DFT results

When hafnium(IV) selenide (space group I41/amd, no. 141) is calculated with DFT-PBE (remark: without LO-TO splitting), the top zone-centre optical mode is 199 1/cm. We ran PET-OMat-S (machine-learned potential) on Au2GeS3 (space group Imm2, no. 44) (remark: without LO-TO splitting) and found that its top zone-centre optical mode is 328 1/cm. When O5SbTa (space group I4mm, no. 107) is calculated with DFT-PBE (remark: without LO-TO splitting), the top zone-centre optical mode is 944 1/cm. We ran DFT-r2SCAN on rhombohedral potassium niobium oxide (P = 6 GPa) (remark: without LO-TO splitting) and found that its top zone-centre optical mode is 585 1/cm. As measured, KNbO3 (R3m) at ambient pressure has a highest zone-centre phonon of 600 cm⁻¹ (A1(TO) frequency). We ran PBE+D3 on wurtzite InSb (space group P63mc) (+2.4% uniaxial strain along [1-100], other dimensions held) (remark: without LO-TO splitting) and found that its top zone-centre optical mode is 170 1/cm. Measurements on unstrained InSb (zinc blende, F-43m) find a highest zone-centre phonon of 180 cm⁻¹ (Raman spectroscopy). When ClKO4 (space group F-43m, no. 216) is calculated with DFT-PBE (remark: without LO-TO splitting), the top zone-centre optical mode is 1016 1/cm. We ran PET-MAD-S 1.6 (machine-learned potential) on Al3As4Ga (space group Amm2, no. 38) (-2.4% isotropic strain within the (100) plane) (remark: without LO-TO splitting) and found that its top zone-centre optical mode is 393 1/cm. We ran MACE-MPA-0 (machine-learned potential) on KLaZr2O6 (space group Amm2) (remark: without LO-TO splitting) and found that its top zone-centre optical mode is 753 1/cm.